First-principles data

DFT-r2SCAN predicts that BaGaAlTe4 (P4/nbm) has a volume of 35.9 Å3/atom.
DFT-HSE06 gives MnAu2Ga (Fm-3m) (-1.2% uniaxial strain along [110]) a volume of 16.8 Å3/atom.
MACE-MPA-0 (machine-learned potential) predicts that SiGe3O8 (P-4) (+2.4% (001) biaxial strain) has a volume of 17.2 Å3/atom.
PET-MAD-S 1.6 (machine-learned potential) predicts that perovskite cadmium titanate (Pnma) has a volume of 11.0 Å3/atom. Experimentally, CdTiO3 (Pna21) has a volume of 11.03 Å³/atom (diffraction).
DFT-HSE06 predicts that Ag2SbGaO4 (P-3m1) has a volume of 14.3 Å3/atom.
DFT-PBEsol predicts that C15 NbCo2 (Fd-3m) (+2% biaxial strain in the (001) plane) has a volume of 12.5 Å3/atom. Measurements on unstrained NbCo2 (Fd-3m) find a volume of 12.95 Å³/atom (diffraction).
r²SCAN+SOC predicts that Lu2AsTe (R-3m) has a volume of 25.0 Å3/atom.
MACE-MPA-0 (machine-learned potential) predicts that Hf2Zr2N3 (I4/mmm) has a volume of 13.6 Å3/atom.
DFT-PBEsol gives Zn2Ga2Sn2Sb5As (C2) a volume of 29.3 Å3/atom.
DFT-PBEsol gives Nb4WMo3 (P4/mmm) a volume of 16.4 Å3/atom.
BLYP predicts that Mg2ScCu (I4/mmm) has a volume of 20.3 Å3/atom.
DFT-r2SCAN gives rhombohedral bismuth (+1.6% (11-20) biaxial strain) a volume of 37.5 Å3/atom. When unstrained Bi (R-3m) is measured, the volume is 35.39 Å³/atom (diffraction).
r²SCAN+rVV10 gives Sr2MnSnO6 (I4/m) (+1.2% (001) biaxial strain) a volume of 12.2 Å3/atom.
DFT-r2SCAN gives rock-salt CaTe (Fm-3m) a volume of 32.6 Å3/atom. In experiments on it, the volume is 31.93 Å³/atom (diffraction).
PBE0 gives Fr2PI3Br2 (Cm) a volume of 48.5 Å3/atom.
r²SCAN-L predicts that HfN (hafnium nitride) (P63/mmc) has a volume of 11.6 Å3/atom. In the lab, HfN (Fm-3m) shows a volume of 11.53 Å³/atom (diffraction).
DFT (LDA) predicts that GeSn9 (R3m) (+1.5% (0001) biaxial strain) has a volume of 32.6 Å3/atom.
DFT-PBEsol gives ZnCd4S2Se3 (R3m) (+2% (0001) biaxial strain) a volume of 26.2 Å3/atom.
DFT-r2SCAN gives AlBN2 (Pmc21) (-1.2% biaxial strain in the (100) plane) a volume of 7.9 Å3/atom.
optPBE-vdW predicts that Mg4BeCdTe6 (Cm) has a volume of 32.7 Å3/atom.
PET-OMat-S (machine-learned potential) predicts that InAl2P2N (I-4m2) has a volume of 18.2 Å3/atom.
DFT-r2SCAN predicts that InSc2AlSb4 (R3m) has a volume of 34.0 Å3/atom.
DFT-HSE06 gives Ta2Ru3 (Fmmm) a volume of 15.5 Å3/atom.
DFT-r2SCAN gives ZrNbGe2O8 (Immm) (at 5 GPa) a volume of 10.6 Å3/atom.